Computed values

Within EAM (force field), PtAgCuAl (Pmmm) (remark: doubtful: it relaxed to a cell whose proportions differ from the given one's by over 8%) is found to have a volume of 15 Å³/atom.
Within rVV10, CTe2 (No. 64) (under 3 GPa) is found to have a volume of 27 Å³/atom.
Within HSE06, a 2D form of USbAsO6 (both in-plane lattice constants changed by +3%) (remark: doubtful) is found to have an electron affinity of 3.4 eV.
Within r2SCAN, OsSn2 (No. 140) (-1.5% uniaxial strain parallel to [100]) is found to have a calculated band gap of 0.0 eV.
Within PET-OMAD-S (machine-learned potential), Ge2Sn9C5 (No. 160) is found to have a lowest optical phonon at the zone centre (negative if imaginary) of -32.61 cm⁻¹.
Within BLYP+SOC, CrRh6Sn (P4/mmm) is found to have a net moment of 0.1 μB/atom.
Cd6S5Te (No. 146) (under 1.5 GPa) was studied in Stillinger-Weber (force field), where its volume equals 26 Å³/atom.
Within HISS, Co7Ni5 (No. 25) (remark: doubtful: the cell isn't fully relaxed) is found to have a net moment of 1.5 μB/atom.
Within r2SCAN, Pb2ZrSnO6 (No. 25) ((001)-plane biaxial strain: +2%, cell clamped out of plane) (remark: doubtful) is found to have a hole mass (harmonic mean over directions) of 1.721 m_e.
Within PBEsol, ordered Rb2Zr0.5Ti0.5P2 (No. 23) is found to have a volume of 32 Å³/atom.
TaPt4S7Se3 (P3m1) (+4.5% shear strain between [1-100] and [0001]) was studied in rev-vdW-DF2, where its density of states within about 0.4 eV of the Fermi level equals 0.254 states/eV per atom, its energy relative to the unstrained cell equals 2.682 meV/atom and its shear stress equals 0.841 GPa.
Sc2AgZn (No. 51) ((001)-plane biaxial strain: +1%) was studied in r2SCAN, where its lattice constant a equals 4.831 Å, its lattice constant b equals 3.392 Å, its lattice constant c equals 9.526 Å, its density equals 5.599 g/cm³, its mean distance to the nearest neighbour equals 2.897 Å and its shortest distance from Zn to its first shell of neighbours equals 2.863 Å.
Within r2SCAN, Na2AgTl3S6 (C2/m) (+0.75% biaxial strain in the (001) plane) is found to have an energy relative to the unstrained cell of 0.781 meV/atom and a mean in-plane stress, positive in tension of 0.760 GPa.
Within LAK, half-Heusler MgCuSb (F-43m) (+3% biaxial strain in the (001) plane) is found to have a volume of 21 Å³/atom. Measurements on unstrained MgCuSb (F-43m) find a volume of 19.55 Å³/atom (diffraction).
Within r2SCAN, La2CuP2O (C2/m) (-1.5% biaxial strain in the (001) plane) is found to have a longest distance from P to its first shell of neighbours of 2.295 Å and a strain normal to the (001) plane of 1.196 %.
Within PBEsol, FePd6Ni (No. 123) is found to have a net moment of 0.7 μB/atom.
Within optB88-vdW, LiNCO (No. 160) is found to have a lowest optical phonon at the zone centre (negative if imaginary) of 76.59 cm⁻¹.
NaAc2FeO6 (No. 225) was studied in r²SCAN+rVV10 (remark: not the ground state), where its mean electron mass equals 1.40 m_e.
FeIr3 (No. 221) was studied in r²SCAN+SOC, where its density of states within about 0.2 eV of the Fermi level equals 0.880 states/eV per atom, its largest spin moment on one atom equals 3.224 μB and its largest orbital moment on one atom, in size equals 0.080 μB.
RbY2TlSe4 (No. 187) ((11-20)-plane biaxial strain: +1%) was studied in r2SCAN (remark: doubtful), where its mean electron mass equals 0.73 m_e.
CsBiS2 (No. 160) was studied in PBEsol, where its elastic constant C13 equals 26.02 GPa, its elastic constant C33 equals 76.59 GPa, its elastic constant C44 equals 21.27 GPa, its Poisson's ratio (Hill average) equals 0.280, its longitudinal speed of sound in a polycrystal equals 3.458 km/s and its transverse speed of sound in a polycrystal equals 1.912 km/s.
BaSiSb2O8 (No. 12) was studied in r2SCAN, where its mean electron mass equals 0.45 m_e.
Pd5Cu3 (No. 123) (+1.5% [100]/[001] shear strain) was studied in WC, where its density of states within about 0.2 eV of the Fermi level equals 1.146 states/eV per atom.
ordered Zr0.75Ti0.25Se2 (No. 44) was studied in PBEsol, where its calculated band gap equals 0.0 eV.
Within HSE06, Mg4LaZn (No. 51) is found to have a density of states within about 0.4 eV of the Fermi level of 0.394 states/eV per atom.
BaMoS3 (No. 221) was studied in PBEsol (remark: doubtful), where its transverse speed of sound in a polycrystal equals 2.715 km/s and its elastic Debye temperature equals 326.6 K.
Within rVV10, MnVSe3 (No. 11) ((001)-plane biaxial strain: +2.25%, cell clamped out of plane) is found to have a net moment of 0.0 μB/atom.
Within rSCAN, RuIn3 (P42/mnm) is found to have a hole mass (harmonic mean over directions) of 0.310 m_e.
L10 NiPt (No. 123) ((100)-plane biaxial strain: -1.2%) was studied in r2SCAN, where its net moment equals 0.6 μB/atom. Experimentally, unstrained Ni0.5Pt0.5 (alloy, Fm-3m) has a saturation moment per atom of 0.22 μB (average moment per atom).
Within PBEsol, CsK2Cr3Te6 (C2/m) (spins alternating (100) planes) is found to have a largest spin moment on one atom of 2.779 μB and an energy relative to the ferromagnetic start of 84.31 meV per Cr atom.
CdScPS (No. 160) was studied in PET-OMAD-S (machine-learned potential), where its bulk modulus equals 64 GPa.
ZrVCu2Si4 (No. 99) was studied in r2SCAN, where its energy of formation equals -0.4 eV/atom.